{"formula": "BTe", "sg": "R-3m", "xc": "r2SCAN+D3(BJ)", "remark": "without LO-TO splitting", "top zone-centre optical mode [cm^-1]": 999}
{"formula": "SrLa2SnO6", "sg": "R-3", "case": "-1.5% uniaxial strain parallel to [11-20]", "xc": "r2SCAN", "remark": "without LO-TO splitting", "top zone-centre optical mode [cm^-1]": 631}
{"formula": "Co4PdPt3", "sg": "I4/mmm", "xc": "PBEsol", "remark": "without LO-TO splitting", "top zone-centre optical mode [cm^-1]": 260}
{"formula": "Ba2PtAu", "sg": "Amm2", "case": "keeping the Ca2PtAu lattice", "xc": "PBEsol", "remark": "without LO-TO splitting", "top zone-centre optical mode [cm^-1]": 164}
{"formula": "HfVC", "sg": "Pmn21", "xc": "PBEsol", "remark": "without LO-TO splitting", "top zone-centre optical mode [cm^-1]": 660}
{"formula": "ZnTe (zinc telluride)", "sg": "P3m1", "xc": "r2SCAN", "remark": "without LO-TO splitting", "top zone-centre optical mode [cm^-1]": 202, "measured": "ZnTe (zinc blende, F-43m): highest zone-centre phonon 177 cm⁻¹ (single crystal, 300 K, off-resonance Raman)"}
{"formula": "LuHfSbO6", "sg": "P312", "case": "keeping the LaHfSbO6 lattice", "xc": "PBEsol", "remark": "without LO-TO splitting", "top zone-centre optical mode [cm^-1]": 594}
{"formula": "AgTaCl6", "sg": "R-3", "case": "ε_biax = -0.75% in the (0001) plane", "xc": "PET-OMAD-S+D3(BJ) (machine-learned potential)", "remark": "without LO-TO splitting", "top zone-centre optical mode [cm^-1]": 375}
{"formula": "Cd4Zn3Se7", "sg": "R3m", "xc": "r2SCAN", "remark": "without LO-TO splitting", "top zone-centre optical mode [cm^-1]": 235}
{"formula": "CdO (cadmium oxide)", "sg": "I4/m", "case": "+1.2% uniaxial strain parallel to [100]", "xc": "r2SCAN", "remark": "without LO-TO splitting", "top zone-centre optical mode [cm^-1]": 554, "measured": "unstrained CdO (rocksalt, Fm-3m): highest zone-centre phonon 262 cm⁻¹ (infrared measurements)"}
{"formula": "MgVI4", "sg": "R-3m", "case": "+3.6% uniaxial strain parallel to [11-20]", "xc": "r2SCAN+D3(BJ)", "remark": "without LO-TO splitting", "top zone-centre optical mode [cm^-1]": 277}
{"formula": "CsIO3 (cesium iodate)", "sg": "R3m", "xc": "PBEsol", "remark": "without LO-TO splitting", "top zone-centre optical mode [cm^-1]": 727}
{"formula": "Ga5N3Sb2", "sg": "R3m", "xc": "r2SCAN", "remark": "without LO-TO splitting", "top zone-centre optical mode [cm^-1]": 706}
{"formula": "Ba2CaZn3O3S3", "sg": "R3", "xc": "r2SCAN", "remark": "without LO-TO splitting", "top zone-centre optical mode [cm^-1]": 545}
{"formula": "SrMoF6", "sg": "P312", "xc": "HSE06", "remark": "without LO-TO splitting", "top zone-centre optical mode [cm^-1]": 622}
{"formula": "Cd2ZnSeTe2", "sg": "I-4m2", "xc": "LDA", "remark": "without LO-TO splitting", "top zone-centre optical mode [cm^-1]": 191}
{"formula": "Ba4Se2BrCl3", "sg": "Cm", "case": "keeping the Sr4Se2BrCl3 lattice", "xc": "r2SCAN", "remark": "without LO-TO splitting", "top zone-centre optical mode [cm^-1]": 217}
{"formula": "CuIn4AlTe8", "sg": "P-42m", "xc": "HSE06", "remark": "without LO-TO splitting", "top zone-centre optical mode [cm^-1]": 318}
{"formula": "Cd5SeTe4", "sg": "R3m", "case": "ε_biax = -2% in the (0001) plane", "xc": "r2SCAN", "remark": "without LO-TO splitting", "top zone-centre optical mode [cm^-1]": 187}
{"formula": "LiCd2GaO4", "sg": "I-42m", "case": "keeping the LiZn2GaO4 lattice", "xc": "r2SCAN", "remark": "without LO-TO splitting", "top zone-centre optical mode [cm^-1]": 722}
{"formula": "YFe2GeSi", "sg": "I4mm", "case": "ε_biax = +1.5% in the (001) plane", "xc": "r2SCAN", "remark": "doubtful: it relaxed to a cell whose proportions differ from the given one's by over 8%; without LO-TO splitting", "top zone-centre optical mode [cm^-1]": 370}
{"formula": "La4Pd2Zn2BC", "sg": "I4/mmm", "xc": "r2SCAN", "remark": "without LO-TO splitting", "top zone-centre optical mode [cm^-1]": 797}
{"formula": "AlGa3N2P2", "sg": "P3m1", "xc": "r2SCAN", "remark": "doubtful: differences from other cells or methods may come from unequal k-meshes, smearings or other settings; without LO-TO splitting", "top zone-centre optical mode [cm^-1]": 650}
{"formula": "Na2PbBr4", "sg": "Cmmm", "xc": "PBEsol", "remark": "without LO-TO splitting", "top zone-centre optical mode [cm^-1]": 172}